Calculated properties

Task: estimate the PET-MAD-S 1.6 (machine-learned potential) result for monoclinic Ga$_4$Ca$_3$Sr$_3$As$_8$ (C2).
Answer: bulk elastic modulus 48 GPa

Q: What does MS1 give for hexagonal MoZr$_2$B$_6$ (P6/mmm)?
A: The density of states within about 0.2 eV of the Fermi energy is 0.313 states/eV per atom.

Task: estimate the DFT-LDA result for rhombohedral Ti$_2$InC (R3m).
Answer: computed bandgap energy 0.0 eV
Measurements on Ti2InC (P63/mmc) find a band gap of 0 eV (a metal, no gap).

Q: What does GGA-PBEsol give for In2Si2O7 (P21/c)?
A: The cell volume per atom is 12 Å^3/atom.
In the lab, In2Si2O7 (C2/m) shows a volume of 11.89 Å³/atom (300 K, diffraction).

Q: What does PET-OMAD-S (machine-learned potential) give for In2Te3 (I41md)?
A: The enthalpy of formation is -0.2 eV per atom.
Measurements on In2Te3 (F-43m) find a formation enthalpy of -47.4 kcal/mol (298 K, combustion calorimetry).

Task: estimate the SevenNet-0 (machine-learned potential) result for hexagonal Sc$_3$LuN$_4$ (P-6m2).
Answer: lowest Γ-point phonon frequency excluding acoustic modes (imaginary reported as negative) 131.1 1/cm

Task: estimate the PET-OMAD-S (machine-learned potential) result for trigonal Ti$_2$TaN$_3$ (P31m).
Answer: cell volume per atom 12 Å^3/atom

Q: What does r²SCAN give for spinel In$_2$CdO$_4$ (+2% isotropic strain within the (110) plane)?
A: The cell volume per atom is 14 Å^3/atom.
Measurements on unstrained In2CdO4 (Fd-3m) find a volume of 13.75 Å³/atom (diffraction).